According to PBEsol+DMFT, Al4 Ti1 Y1 (F-43m, No. 216) (on the lattice of YScAl4) has a largest lasting moment of a d shell in the paramagnet of 0.332 μB, a largest instantaneous moment of a d shell of 1.695 μB and a mass enhancement of the quasiparticles of 1.223.
According to BEEF-vdW, Ir1 Li1 Se2 (R-3m, No. 166) has a volume of 19.0 Å³/atom.
According to r²SCAN50, ordered PbS0.4Se0.6 (I4/mmm, No. 139) has a computed band gap of 2.50 eV.
At the mBEEF level, La1 Rb2 S4 Sc1 (P2/m, No. 10) (remark: doubtful) shows a mean electron effective mass of 0.90 m_e.
According to HSE06 hybrid DFT, ordered K0.2Na0.8Br (R-3m, No. 166) has a density of 3.066 g/cm³, a mean distance to the nearest neighbour of 3.041 Å, a lattice constant a of 4.321 Å, a lattice constant c of 53.30 Å and a mean distance from the Br site to its 6 nearest neighbours of 3.065 Å.
According to DFT-LDA, TiRhAl2 (P-6m2) has a bulk modulus of 145 GPa.
According to rSCAN, Be2Hg2Se3Te (R3m) has a formation energy of -0.39 eV/atom.
At the PET-OMAD-S (machine-learned potential) level, As1 Ga1 In1 P1 (Pmm2, No. 25) shows a volume of 24.0 Å³/atom.
According to HSE06+D3, Cl2 H5 N1 (Imm2, No. 44) (at 2 GPa) has a lowest optical phonon at the zone centre (negative if imaginary) of 110.9 cm⁻¹.
According to r2SCAN meta-GGA, chalcopyrite MgSnP2 (+2.4% uniaxial strain along [110]) has a lowest optical phonon at the zone centre (negative if imaginary) of 91.80 cm⁻¹, a mean electronic relative permittivity of 8.154 and a long-wavelength refractive index (mean over directions) of 2.855.
According to PET-MAD-S 1.6 (machine-learned potential), IrTiCu6 (P4/mmm) has an elastic constant C44 of 90.11 GPa, a Poisson's ratio (Hill average) of 0.346, a longitudinal speed of sound in a polycrystal of 4.739 km/s, a transverse speed of sound in a polycrystal of 2.300 km/s and an elastic Debye temperature of 331.6 K.
According to r2SCAN meta-GGA, Ti2CuAl3 (R-3m) (+0.75% biaxial strain in the (11-20) plane) has a lowest optical phonon at the zone centre (negative if imaginary) of 122.5 cm⁻¹.
According to HISS, Pd2 Pt1 Sn1 (P4/mmm, No. 123) (-4.5% biaxial strain in the (001) plane, other dimensions held) has a mean Fermi velocity of 3.571 10⁵ m/s, an energy relative to the unstrained cell of 102.3 meV/atom and a mean in-plane stress, positive in tension of -26.10 GPa.
According to r2SCAN meta-GGA, Mg2 S2 Se1 Te1 Zn2 (Pm, No. 6) has a volume of 24.2 Å³/atom.
According to DFT (PBEsol), ordered Mg0.6Zn0.4O (R-3m, No. 166) has a bulk modulus of 171 GPa.
According to r2SCAN meta-GGA, LuHCl (R-3m) (remark: doubtful: it includes the strain energy of another functional's geometry) has a formation energy of -1.57 eV/atom.
According to DSH, ordered Ba0.25Ca0.75O (Pm-3m, No. 221) has a computed band gap of 5.40 eV.
According to PET-OMAD-S (machine-learned potential), Al4 Ba1 Ga2 (Cmmm, No. 65) has a shear modulus (Hill average) of 23.81 GPa, a Young's modulus (Hill average) of 62.03 GPa, a Poisson's ratio (Hill average) of 0.303, a longitudinal speed of sound in a polycrystal of 4.356 km/s, a transverse speed of sound in a polycrystal of 2.317 km/s and an elastic Debye temperature of 281.3 K.
According to PBEsol+DMFT, Au1 O2 Pd1 (P63/mmc, No. 194) has a largest lasting moment of a d shell in the paramagnet of 0.061 μB, a largest instantaneous moment of a d shell of 0.674 μB and a mass enhancement of the quasiparticles of 1.024.
According to DFT (PBEsol), Au1 Bi1 Cs1 Rb1 (Ama2, No. 40) has a bulk modulus of 13 GPa.
According to DFT (PBEsol), Cd3 In2 Mg1 Sn2 Sr2 (C2, No. 5) has a volume of 26.8 Å³/atom.
In the lab, MnAlGe (P4/nmm) at ambient pressure shows a volume of 15.15 Å³/atom (diffraction). According to HSEsol, C38-type manganese aluminum germanide (at 20 GPa) has a volume of 12.9 Å³/atom.
According to DFT (PBEsol), Al3 As1 Bi3 In1 (Amm2, No. 38) (remark: without LO-TO splitting) has a highest zone-center phonon frequency of 317 cm-1.
According to DFT (PBEsol), Ag2 Ru1 W1 (I-4m2, No. 119) (remark: without LO-TO splitting) has a highest zone-center phonon frequency of 212 cm-1.